Calculated properties

HgMn$_{3}$S$_{2}$Te$_{2}$ (Cm), in the unit cell of HgZn$_{3}$S$_{2}$Te$_{2}$
functional: HSE06
largest atomic spin magnetic moment: 4.519 Bohr magnetons

Ba2Fe13O22 (Cmce)
functional: r²SCAN+rVV10
largest atomic spin magnetic moment: 4.021 Bohr magnetons

RbNdS$_{2}$ (R$\bar{3}$m), shear strain of +4.5% between the [0001] and [11$\bar{2}$0] directions
functional: PBEsol
remark: doubtful: the cells may be in different spin or electronic states, so their differences needn't come from the stated change
largest atomic spin magnetic moment: 2.910 Bohr magnetons
ΔE vs. the undeformed cell: -15.12 meV atom⁻¹

CrMn$_{2}$I$_{6}$ (C2/m), +1% (001) biaxial strain, out-of-plane dimension fixed
functional: rev-vdW-DF2
largest atomic spin magnetic moment: 4.338 Bohr magnetons
ΔE vs. the undeformed cell: 1.173 meV atom⁻¹
average in-plane stress (tensile positive): 0.602 GPa

CoIn2SiO6 (R3)
functional: PBEsol
largest atomic spin magnetic moment: 2.560 Bohr magnetons

BaMnSb$_{2}$ (P4/nmm), in the unit cell of SrMnSb$_{2}$
functional: LAK
largest atomic spin magnetic moment: 4.103 Bohr magnetons
experiment: BaMnSb2 (I4/mmm): ordered moment 3.95 μB (for Mn, at 4 K, by neutron diffraction, on a single crystal)

BaCr$_{2}$O$_{5}$ (Pmmn), uniaxial strain ∥ [001]: +4.5%, transverse dimensions constant
functional: AK13
largest atomic spin magnetic moment: 2.013 Bohr magnetons

Ba$_{5}$V$_{5}$O$_{14}$ (P$\bar{3}$m1), +1.5% equibiaxial strain in (0001)
functional: HSE06
remark: doubtful
largest atomic spin magnetic moment: 2.261 Bohr magnetons

Sr$_{2}$CuCrO$_{3}$S (Pmmn), +−+− spin arrangement
functional: M08-HX
largest atomic spin magnetic moment: 2.865 Bohr magnetons

CaInVF6 (P312), +1% uniaxial strain along [0001]
functional: TASK
largest atomic spin magnetic moment: 1.966 Bohr magnetons

MgCr$_{5}$O$_{8}$ (F$\bar{4}$3m)
functional: r2SCAN
largest atomic spin magnetic moment: 3.373 Bohr magnetons

cubic perovskite SrNiO$_{3}$
functional: HSE12s
remark: doubtful
largest atomic spin magnetic moment: 1.310 Bohr magnetons

C$_{14}$H$_{24}$N$_{2}$NiO$_{15}$P$_{4}$ (C2/c)
functional: r²SCAN+rVV10
largest atomic spin magnetic moment: 1.684 Bohr magnetons

CrAsSe4 (C2/m), spins parallel
functional: LDA
largest atomic spin magnetic moment: 2.116 Bohr magnetons

Li$_{2}$BaCrO$_{4}$ (I$\bar{4}$2m), +−+− spin arrangement
functional: PBEsol
largest atomic spin magnetic moment: 1.433 Bohr magnetons
E − E(FM start): -0.845 meV per Cr atom

SmSc2O4Cl (#123)
functional: LDA+U+SOC
largest atomic spin magnetic moment: 4.883 Bohr magnetons
maximum absolute m$_{orb}$ over all atomic sites: 2.010 Bohr magnetons

Na$_{2}$MnSiSe$_{4}$ (P$\bar{4}$)
functional: TASK
largest atomic spin magnetic moment: 4.476 Bohr magnetons

MnZr3O8 (R-3m)
functional: r²SCAN+rVV10
largest atomic spin magnetic moment: 2.985 Bohr magnetons
median energy of optical excitations: 6.532 eV

C$_{4}$H$_{12}$Br$_{4}$FeAs (F$\bar{4}$3m)
functional: LDA
largest atomic spin magnetic moment: 3.548 Bohr magnetons

Fe$_{2}$TeS$_{6}$ (P4$_{2}$/mnm), P = 10 GPa
functional: HSEsol
largest atomic spin magnetic moment: 1.304 Bohr magnetons

MnPS$_{3}$ (C2/m)
functional: rev-vdW-DF2
largest atomic spin magnetic moment: 4.156 Bohr magnetons
experiment: ordered moment 4.43 μB (for Mn, by neutron diffraction)

LaFeO$_{3}$ (Imma)
functional: PBEsol+U
largest atomic spin magnetic moment: 4.095 Bohr magnetons
total energy with respect to the P4/mbm structure: -33.52 meV atom⁻¹
experiment: LaFeO3 (Pnma): ordered moment 4.6 μB (for Fe)

Ba2Fe4P3Sb (Amm2)
functional: PBE
largest atomic spin magnetic moment: 0.000 Bohr magnetons

CsLiFeS$_{2}$ (Cmme), 120° spiral magnetic order
functional: PBEsol
largest atomic spin magnetic moment: 2.870 Bohr magnetons

GdCdAsO (P4/nmm), -0.8% equibiaxial strain in (001)
functional: HLE17
largest atomic spin magnetic moment: 6.573 Bohr magnetons

Tl$_{2}$MnF$_{4}$ (I4/mmm)
functional: r²SCAN0
largest atomic spin magnetic moment: 4.661 Bohr magnetons

orthorhombic BiFeO$_{3}$, P = 2 GPa
functional: r2SCAN
remark: not the ground state
largest atomic spin magnetic moment: 4.140 Bohr magnetons
experiment: BiFeO3 (R3c) at ambient pressure: ordered moment 3.8 μB (for Fe, approximate)

BaCrMoO6 (Cm), on the lattice of CaCrMoO6
functional: HSE06
largest atomic spin magnetic moment: 1.838 Bohr magnetons

Mg$_{2}$RuFeO$_{6}$ (R3), R3 configuration, 77% heteroatomic pairs
functional: MGGAC
remark: doubtful
largest atomic spin magnetic moment: 4.128 Bohr magnetons

ErSBr (Pmmn)
functional: PBE0-1/3
largest atomic spin magnetic moment: 3.001 Bohr magnetons

Pb$_{2}$FeTaO$_{6}$ (P4/mmm)
functional: mBEEF
remark: not the ground state; doubtful: the k-mesh, or the interpolation on it, may be too coarse
largest atomic spin magnetic moment: 4.127 Bohr magnetons
experiment: Pb2FeTaO6 (alloy, R3m): ordered moment 3.08 μB (for Fe, 10 K, neutron powder diffraction)

NbVO$_{4}$ (Pmc2$_{1}$)
functional: HSE06
largest atomic spin magnetic moment: 1.630 Bohr magnetons